First-principles data

GGA-PBEsol run on tetragonal CeTi2Si2Sb (P4mm) finished: total magnetic moment per atom = 0.13 μB/atom
PET-OMat-S (machine-learned potential) run on orthorhombic TiWAl2Co2 (C2221) finished: mean atomic volume = 13.3 Å^3/atom
GGA-PBE run on ZrTiSn2S8, 2D form, biaxial in-plane strain ε = +4% finished: IP = 6.63 eV
LDA run on rhombohedral carbon (C) (R-3) finished: mean atomic volume = 5.5 Å^3/atom; vs measured: C (Fd-3m): volume 5.67 Å³/atom (303 K, diffraction)
GGA-PBE run on cubic BaTiO3 (Pm-3m) finished: ΔEf = -3.06 eV atom⁻¹; vs measured: BaTiO3 (P4mm): formation enthalpy -1660 kJ/mol (298 K, Barin's thermochemical tables)
LDA run on tetragonal MgSnO2 (P4mm), P = 4 GPa finished: harmonic mean of the directional hole effective masses = 0.623 m_0
GGA-PBEsol run on klockmannite copper(II) selenide (P63/mmc), under biaxial strain of +1.6% in the (0001) plane, other dimensions fixed finished: average DOS within approximately ±0.4 eV of the Fermi level = 0.360 states/eV per atom, E(ε) − E(0) = 6.258 meV atom⁻¹, half-trace of the in-plane stress tensor (compression negative) = 3.246 GPa
rev-vdW-DF2 run on hexagonal TiNbS4 (P-6m2) finished: average DOS within approximately ±0.2 eV of the Fermi level = 0.510 states/eV per atom
HSE06@PBE run on cubic Rb4ZrSe4 (P-43m) finished: calculated smallest direct gap = 3.637 eV
GGA-PBE run on CdHgZnSe3 (P3m1) finished: ΔEf = -0.48 eV atom⁻¹
MACE-MPA-0+D3(BJ) (machine-learned potential) run on monoclinic Ga6Al2NP7 (Pm) finished: mean atomic volume = 18.9 Å^3/atom
PET-OMat-S (machine-learned potential) run on monoclinic Zr2NbWC4 (C2/m), uniaxial strain ∥ [100]: +2.4% finished: E(ε) − E(0) = 8.279 meV atom⁻¹, σ (uniaxial, tension positive) = 9.402 GPa